| Compound | Symmetry | System | expt. | Method | Remark | Result |
|---|---|---|---|---|---|---|
| GaMg3La4 | #166 | - | - | r2SCAN | - | volume 30.1 Å³ per atom |
| Sc2Ru3Sn | Cmmm | - | - | HSE06 | - | lowest optical phonon at the zone centre (negative if imaginary) 122.5 cm⁻¹ |
| ZnCd3BeTe5 | #160 | - | - | SOGGA | - | electron effective mass 0.09 electron masses |
| Rh2ScSi2 | #139 | - | - | LDA | - | formation energy -1.08 eV per atom |
| TiGe | #123 | - | - | PET-OMAD-S (machine-learned potential) | doubtful: it relaxed to a cell whose proportions differ from the given one's by over 8% | volume 16.8 Å³ per atom |
| Cu5W | #12 | - | - | PET-OMat-S (machine-learned potential) | - | formation energy 0.35 eV per atom |
| cadmium(II) sulfide | #186 | pressure: 10 GPa | CdS (F-43m) at ambient pressure: volume = 24.81 Å³/atom (diffraction) | WC | - | volume 21.9 Å³ per atom |
| Tl3Pd2 | #164 | - | - | r2SCAN | without LO-TO splitting | highest zone-center phonon 142 cm⁻¹ |
| Sr3SiO | #74 | - | - | PBEsol | - | formation energy -1.39 eV per atom |
| Ni2RuMo | #25 | - | - | PBEsol | - | formation energy -0.02 eV per atom |
| CuAuCs4As2 | #12 | - | - | PBEsol | - | transverse speed of sound in a polycrystal 1.008 km/s; elastic Debye temperature 104.3 K |
| ZrSi3CGe3 | R3m | - | - | HSE06 | - | volume 19.9 Å³ per atom |